Computed values

formula	symmetry	case	functional	result	experiment
beta-iron monoboride	Pnma, #62	-	rev-vdW-DF2	average DOS within approximately ±0.4 eV of the Fermi level 0.822 states/eV per atom; spin polarisation in the vicinity of the Fermi level -65.86 %; largest local spin magnetic moment μ<sub>spin</sub> 1.164 Bohr magnetons	ordered moment 1.1 μB (for Fe, 4 K, magnetisation)
Fr<sub>2</sub>TeCl<sub>6</sub>	Fm-3m, #225	+1.6% biaxial strain in the (110) plane	HSE	ρ<sub>calc</sub> 3.979 g/cm³; ⟨d<sub>NN</sub>⟩ 2.824 Å; minimum first-shell coordination distance d<sub>min</sub> of Te 2.540 Å; maximum distance from Te to its first-shell neighbors 2.544 Å	-
AlGeS<sub>3</sub>	P-31m, #162	-	r2SCAN+D3(BJ)	calculated VBM–CBM gap 1.9 eV	-
MgPbSn<sub>2</sub>Te<sub>4</sub>	Imma, #74	Imma order with 46% unlike pairs	GAM	formation enthalpy -0.2 eV atom⁻¹	-
PdAu<sub>6</sub>Sn	I4/mmm, #139	-	PET-OMat-S (machine-learned potential)	G<sub>Hill</sub> 13.08 GPa; Hill Young's modulus E<sub>H</sub> 37.91 GPa; elastic stiffness coefficient c<sub>11</sub> 136.9 GPa; elastic stiffness coefficient c<sub>12</sub> 130.3 GPa; elastic stiffness coefficient c<sub>13</sub> 114.2 GPa; elastic stiffness coefficient c<sub>33</sub> 134.5 GPa	-
L10 FeNi	-	at 2 GPa	SevenNet-0 (machine-learned potential)	mean atomic volume 11 Å³/atom	FeNi (P4/mmm) at ambient pressure: volume 11.49 Å³/atom (diffraction)
TaTiRu<sub>2</sub>	Pmma, #51	+1% biaxial strain in the (010) plane	PET-MAD-S 1.6 (machine-learned potential)	mean atomic volume 16 Å³/atom	-
Hf2CuAs4	P-4m2	-	PET-MAD-S 1.6 (machine-learned potential)	formation enthalpy -0.7 eV atom⁻¹	-